When AlBN2 (Pmma) is calculated with DFT (r2SCAN) (remark: doubtful: it includes the strain energy of another functional's geometry), the ΔE$_{f}$ is -0.97 eV/atom.
Measurements on Ni (Fm-3m) find an ordered moment of 0.62 μB (for Ni, neutron scattering). We ran DFT (PBEsol) on Ni (Fm-3m) and found that its mean density of states in a window of roughly ±0.2 eV centred on E$_{F}$ is 1.712 states/eV per atom, its mean magnitude of the group velocity on the Fermi surface is 2.810 10⁵ m/s, its spin polarisation in the vicinity of the Fermi level is -79.49 % and its largest atomic spin magnetic moment is 0.693 Bohr magnetons.
When SiC (α, P63mc) at ambient pressure is measured, the density is 3.15 g/cm³ (single crystal, whisker). We ran DFT (r2SCAN) on SiC (Pmma) (8 GPa) and found that its unit-cell parameter a is 2.597 Å, its lattice parameter b is 3.067 Å, its unit-cell edge length c is 5.065 Å, its volumetric mass density is 3.302 g/cm3, its avg. NN distance r$_{NN}$ is 1.735 Å and its shortest center-to-vertex distance in the C coordination polyhedron is 1.555 Å.
When ordered Sn$_{0.25}$Si$_{0.75}$C (P$\bar{4}$3m) is calculated with DFT (r2SCAN), the static relative permittivity is 10.9.
When MnVAsSb (P3m1) is calculated with DFT (PBE), the mean density of states in a window of roughly ±0.2 eV centred on E$_{F}$ is 0.713 states/eV per atom, the mean magnitude of the group velocity on the Fermi surface is 2.090 10⁵ m/s, the spin polarisation in the vicinity of the Fermi level is -10.26 % and the largest atomic spin magnetic moment is 2.775 Bohr magnetons.
When Cs$_{2}$SnI$_{6}$ (Fm$\bar{3}$m) is calculated with WC (remark: without LO-TO splitting), the highest-frequency Γ mode without LO–TO splitting is 163 cm⁻¹.
When Ru$_{4}$SiPd (P$\bar{6}$m2) is calculated with SevenNet-l3i5 (machine-learned potential), the ΔE$_{f}$ is 0.07 eV/atom.
Measurements on unstrained InSb (zinc blende, F-43m) find a band gap of 0.24 eV. We ran PBE+D3 on zinc-blende InSb (F-43m) (+2% uniaxial strain along [110], other dimensions held) and found that its calculated electronic band gap is 0.00 eV.